Calculations on tetragonal Cd5SeTe4 [I-4m2] with CAM-B3LYP yield a calculated bandgap energy of 3.69 eV. In experiments on Cd5SeTe4 (alloy, F-43m), the band gap is 1.43 eV (photoluminescence). With DD-RSH-CAM, we obtain for trigonal Gd2CN2O2 [P-3m1] a calculated bandgap energy of 5.83 eV.